[SevenNet-l3i5 (machine-learned potential)] Ga2Ag2SeSTe2 (C2): formation energy from the elements = -0.37 eV/atom
[DD-RSH-CAM] ScMgNO (P4/mmm), +1.2% uniaxial strain parallel to [001]: computed bandgap = 2.33 eV
[DFT (r2SCAN)] Al2Sr3As4 (C2/c), under 1 GPa: largest Sr–ligand distance in the first coordination shell = 3.966 angstrom, relative volume variation = -1.943 %
[DFT (PBEsol)] GaBAsSb (Cc): K_0 = 85 GPa
[DFT (PBEsol)] Ca2N2H (C2/c): volume = 14.4 Å³ per atom
[hybrid DFT (HSE06)] AuGeAs (P3m1): mean density of states in a window of roughly ±0.2 eV centred on E_F = 0.359 states/eV per atom, average v_F = 11.26 10⁵ m/s
[DD-r2SCANH] CaPtO3 (Cmcm): computed bandgap = 3.29 eV
[hybrid DFT (HSE06)] Ca2NH (P-3m1): volume = 16.3 Å³ per atom [measured: Ca2NH (Fd-3m): volume 16.28 Å³/atom (293 K, diffraction)]
[hybrid DFT (HSE06)] Cu5Au3 (Cmmm), under 12 GPa: computed bandgap = 0.00 eV
[PET-MAD-S 1.6 (machine-learned potential)] SnMg2GeAs4 (I-4): formation energy from the elements = -0.37 eV/atom
[hybrid DFT (HSE06)] AuIrFe2 (C2/m): computed bandgap = 0.00 eV
[PET-MAD-S 1.6 (machine-learned potential)] ordered HgS0.25Se0.75 (P-4m2): K_0 = 48 GPa